Simulation summary

Calculations on CoO(OH) [R3m] with hybrid DFT (HSE06) yield a calculated band gap of 4.09 eV.
Calculations on Ti3SiO6 [P-1] with r2SCAN+U yield a calculated band gap of 1.13 eV.
Calculations on Sr3VO6 [Cmc21] with hybrid DFT (HSE06) yield a calculated band gap of 2.32 eV.
Calculations on MgSO3·5H2O [P1] with r2SCANh yield a calculated band gap of 6.13 eV.
With DFT (r2SCAN), we obtain for ScGe [I41/amd] (treated as non-magnetic) a calculated band gap of 0.00 eV.
Calculations on Li4PbO4 [Cmcm] with DD-RSH-CAM with spin-orbit coupling yield a calculated band gap of 4.65 eV.
Calculations on NaInS2 [P-4m2] with hybrid DFT (HSE06) yield a calculated band gap of 2.64 eV. As measured, NaInS2 (R-3m) has a band gap of 2.3 eV.
With DFT (r2SCAN), we obtain for Mg3ScAlN4 [Pna21] a calculated band gap of 2.90 eV.
Calculations on SrLa2O4 [I4/mmm] with DFT (r2SCAN) yield a calculated band gap of 2.69 eV.
Calculations on AgPdF3 [R-3c] with DFT (r2SCAN) yield a calculated band gap of 1.92 eV.
With DFT (r2SCAN), we obtain for Y5In3 [P63/mcm] a calculated band gap of 0.00 eV.
Calculations on half-Heusler TiPtGe (start: r²SCAN) with GW (G₀W₀@r2SCAN) yield a calculated band gap of 1.19 eV.
With GW (G₀W₀@r2SCAN), we obtain for CsScS2 [C2/c] a calculated band gap of 4.72 eV.
Calculations on HgCd4Te5 [R3m] with hybrid DFT (HSE06) yield a calculated band gap of 1.03 eV. In the lab, HgCd4Te5 (alloy, F-43m) shows a band gap of 1.05 eV (300 K, optical transmission).
Calculations on Cs6MgSn8 [Pa-3] with hybrid DFT (HSE06) yield a calculated band gap of 1.83 eV.
Calculations on La2Te3 [I-42d] with r2SCAN+rVV10 yield a calculated band gap of 1.27 eV. When La2Te3 (I-43d) is measured, the band gap is 1.4 eV.
Calculations on YMgAuO3 [Cm] with DFT (r2SCAN) yield a calculated band gap of 2.65 eV.
Calculations on BeSb2 [R-3m] with HSE06 with spin-orbit coupling yield a calculated band gap of 0.00 eV.
With r2SCAN+rVV10, we obtain for Ge2WSe7 [Pc] a calculated band gap of 1.18 eV.
With DFT (r2SCAN), we obtain for Al2O(P2O7) [C2/c] a calculated band gap of 5.68 eV. Measurements on Al2O(P2O7) (phase not stated) find an optical gap of 8.1 eV.
With hybrid DFT (HSE06), we obtain for TeI2 [I41/amd] a calculated band gap of 0.00 eV.
With evGW0, we obtain for Zn2SiO4 [I-42d] a calculated band gap of 6.08 eV. As measured, Zn2SiO4 (willemite, R-3) has a band gap of 5.4 eV.
Calculations on CaLaAlHfO6 [P21] with DFT (r2SCAN) yield a calculated band gap of 5.23 eV.
With hybrid DFT (HSE06), we obtain for FeSc2TaS6 [P-31m] a calculated band gap of 0.39 eV.